DFT results

Formula & Symmetry & System & Method & Remark & Result & observed \\
\hline
h-BN & #194 & - & rev-vdW-DF2 & without LO-TO splitting & top optical phonon 1346 cm-1 & highest zone-centre phonon 1366 cm⁻¹ (hexagonal, AA' stacking, Raman spectroscopy) \\
Cu₃TeS₃Cl & #160 & +1.5% shear strain between [1-100] and [11-20] & HSE & - & computed band gap 1.73 eV & - \\
B₂NAs & #12 & -3% biaxial strain in the (001) plane & rVV10 & - & computed band gap 0.00 eV & - \\
ZrGeSi₂O₈ & #12 & at 2 GPa & r²SCAN & - & computed smallest direct gap 3.631 eV & - \\
zinc-blende AlAs & #216 & - & GGA-PBEsol & without LO-TO splitting & top optical phonon 354 cm-1 & highest zone-centre phonon 363 cm⁻¹ (zinc blende, Raman) \\
NiCO3 & R-3c & - & LDA+U & - & largest spin moment on one atom 1.667 μB & ordered moment 1.9 μB (for Ni, at 4.5 K, by neutron diffraction, on a powder) \\
In4ISe2S & Cm & - & PW91 & doubtful: it includes the strain energy of another functional's geometry & energy of formation -0.35 eV/atom & - \\
NiAs-type FeS & P63/mmc & on the lattice of FeSe & GGA-PBE & - & mean distance to the nearest neighbour 2.529 Å; mean distance from the S site to its 6 nearest neighbours 2.546 Å & - \\
NaTlZn₂F₆ & #25 & - & GGA-PBEsol & - & computed smallest direct gap 4.289 eV & - \\
GeTiO₄ & #65 & on the lattice of GeSiO4 & LDA & - & computed band gap 1.37 eV & - \\
RbVO₂F₂ & #62 & - & PBE+U & - & energy of formation -2.71 eV/atom & - \\
HfGeZr₂Se₈ & #111 & - & RPBE & - & computed band gap 0.15 eV & - \\